Within DFT (LDA), orthorhombic Y2MnRu2 (Immm, no. 71) is found to have a near-Fermi-level density of states (DOS, window half-width ≈ 0.2 eV) of 1.067 states/eV per atom, a spin polarization ratio near the Fermi energy of 5.48 % and a largest local magnetic moment (spin contribution) of 3.038 μ_B. orthorhombic IrCo2RuSi4 (Pmmm, no. 47) (under an applied pressure of 15 GPa) was studied in TPSS, where its near-Fermi-level density of states (DOS, window half-width ≈ 0.2 eV) equals 0.394 states/eV per atom. Within DFT-r2SCAN, La2Sb (I4/mmm) (+1.2% biaxial strain in the (001) plane) is found to have a lattice constant a of 4.710 angstrom, a unit-cell parameter c of 18.16 angstrom, a ρ of 6.585 g cm⁻³, an average nearest-neighbor distance ⟨dNN⟩ of 3.332 angstrom, a shortest Sb–X distance (X in the first shell) of 3.332 angstrom and a distance from antimony to the furthest atom in its first coordination sphere of 3.442 angstrom. Experimentally, unstrained La2Sb (I4/mmm) has a = 4.629, c = 18.098 Å (diffraction) and a density of 6.87 g/cm³ (298 K, X-ray density). Within rVV10, monoclinic C7H8Se (P2_1, no. 4) is found to have a hole effective mass (harmonic mean over directions) of 2.963 m₀. Within DFT-PBEsol, tetragonal sodium monoxide (Na2O) (P4_2/mnm, no. 136) is found to have an E_form of -1.2 eV/atom. In the lab, Na2O (anti-fluorite, Fm-3m) shows a formation enthalpy of -99.4 kcal/mol (298 K). cubic W2MoNi (Fm-3m, no. 225) was studied in HSE12s, where its computed band gap equals 0.0 eV. orthorhombic BaSeI (Immm, no. 71) was studied in DFT-PBEsol, where its modulus of rigidity (Hill average) equals 6.85 GPa, its VRH Young's modulus equals 18.43 GPa, its ν (Hill average) equals 0.345, its aggregate compressional wave velocity VP equals 2.459 km/s and its transverse acoustic velocity vT in polycrystalline form equals 1.195 km/s. BI3 (P63/m) (at 2 GPa) was studied in DFT (LDA), where its conduction-band effective mass equals 0.83 m₀. Within SevenNet-l3i5 (machine-learned potential), monoclinic NiAu6In2 (C2/m, no. 12) is found to have an E_form of -0.1 eV/atom. orthorhombic Ba7Y3O2 (Cmmm, no. 65) (at the lattice parameters of Ba7In3O2) was studied in DFT-PBEsol, where its K0 equals 30 GPa. BaSrGeAs2 (P21) (+0.75% biaxial strain in the (001) plane) was studied in DFT-r2SCAN, where its computed minimum direct band gap equals 1.003 eV. Within AK13, monoclinic Mg2HgZnTe4 (Pm, no. 6) is found to have a conduction-band effective mass of 0.17 m₀. Mg2CdZn2S5 (I-4m2) was studied in B3PW91, where its computed minimum direct band gap equals 3.777 eV. tetragonal RhNi2Sn (P4/mmm, no. 123) was studied in TASK, where its near-Fermi-level density of states (DOS, window half-width ≈ 0.2 eV) equals 0.675 states/eV per atom, its average Fermi velocity equals 2.961 10⁵ m/s, its spin polarization ratio near the Fermi energy equals -44.48 % and its largest local magnetic moment (spin contribution) equals 0.478 μ_B. Within SOGGA, rhombohedral Hg2Zn2S3Te (R3m, no. 160) ((11-20) biaxial strain, ε = -0.5%) is found to have a strain energy per atom of 0.292 meV/atom and an average in-plane normal stress (+ tensile, − compressive) of -0.400 GPa. Within MACE-MPA-0 (machine-learned potential), Gd4BiSbN4 (P4/mmm) (remark: doubtful: it relaxed to a cell whose proportions differ from the given one's by over 8%; without LO-TO splitting) is found to have a highest phonon wavenumber at q = 0 (without LO–TO splitting) of 498 1/cm. rhombohedral ordered Hg0.6Cd0.4Te (R-3m, no. 166) (at the lattice parameters of Hg3Zn2Te5) was studied in DFT-PBEsol, where its average nearest-neighbor distance ⟨dNN⟩ equals 2.929 angstrom and its average nearest-neighbor distance at the 6-coordinate Cd site equals 2.923 angstrom. Within MS-B86bl, hexagonal antimony sesquioxide (Sb2O3) (P6_3mc, no. 186) (under an applied pressure of 8 GPa) is found to have a volume of 13 Å^3/atom. Experimentally, Sb2O3 (Fd-3m) at ambient pressure has a volume of 17.10 Å³/atom (diffraction). Ba2BiVN4 (P4mm) (at 16 GPa) was studied in DFT-r2SCAN, where its volume change equals -12.69 %. triclinic C7H6ClN3O4S2 (P1, no. 1) ((001) biaxial strain, ε = +1%) was studied in HSE06+D3 (remark: doubtful), where its conduction-band effective mass equals 4.62 m₀. Within TM, orthorhombic HfSc2PdCu2Zn3 (Amm2, no. 38) ((001) biaxial strain, ε = +1.5%) is found to have a near-Fermi-level density of states (DOS, window half-width ≈ 0.2 eV) of 0.777 states/eV per atom. monoclinic Mg3S2Se (Cc, no. 9) was studied in PET-OMAD-S+D3(BJ) (machine-learned potential), where its E_form equals -1.4 eV/atom. Within DFT-HSE06, cubic perovskite TlNiF3 (Pm-3m, no. 221) ((110) biaxial strain, ε = +2%) is found to have a ρ of 7.439 g cm⁻³, an average nearest-neighbor distance ⟨dNN⟩ of 2.231 angstrom, a shortest Ni–X distance (X in the first shell) of 2.063 angstrom, a distance from nickel to the furthest atom in its first coordination sphere of 2.100 angstrom and a strain along the (110) plane normal of -1.627 %. LaLuAl2O6 (P4/mmm) was studied in SevenNet-0 (machine-learned potential), where its elastic tensor component C44 equals 108.6 GPa, its ν (Hill average) equals 0.268, its aggregate compressional wave velocity VP equals 6.837 km/s, its transverse acoustic velocity vT in polycrystalline form equals 3.850 km/s and its Debye temperature (elastic) equals 582.4 K. hexagonal MgPbSSe (P-6m2, no. 187) was studied in SCAN, where its computed minimum direct band gap equals 1.385 eV. tetragonal RuIn3 (P4_2/mnm, no. 136) (uniaxial [100] strain of +0.5%) was studied in DFT-r2SCAN, where its strain energy per atom equals 0.198 meV/atom and its uniaxial stress (tension positive) equals 0.600 GPa. Within DFT-PBEsol, tetragonal Ir2SnB2 (I4/mmm, no. 139) is found to have a near-Fermi-level density of states (DOS, window half-width ≈ 0.2 eV) of 0.303 states/eV per atom. orthorhombic Hf4Fe4Cu2Rh2AlIn3 (Fmm2, no. 42) was studied in HSE12s, where its near-Fermi-level density of states (DOS, window half-width ≈ 0.4 eV) equals 0.252 states/eV per atom, its spin polarization ratio near the Fermi energy equals 11.20 % and its largest local magnetic moment (spin contribution) equals 2.904 μ_B. Within DFT-HSE06, trigonal Pb4CGe3 (P3m1, no. 156) is found to have a computed band gap of 0.0 eV. Within DFT-PBEsol, Ga2Al4P3As3 (P3m1) is found to have a volume of 22 Å^3/atom. monoclinic AsFBr2 (Cm, no. 8) was studied in rev-vdW-DF2, where its ρ equals 3.838 g cm⁻³, its average nearest-neighbor distance ⟨dNN⟩ equals 2.127 angstrom, its lattice constant a equals 5.965 angstrom, its b-axis lattice constant equals 12.20 angstrom, its unit-cell parameter c equals 4.052 angstrom and its angle β between the conventional lattice vectors a and c equals 131.9 °. ε-FeSi (P213) (-4.5% biaxial strain in the (110) plane, other dimensions held) was studied in N12, where its strain energy per atom equals 90.13 meV/atom and its average in-plane normal stress (+ tensile, − compressive) equals -32.18 GPa.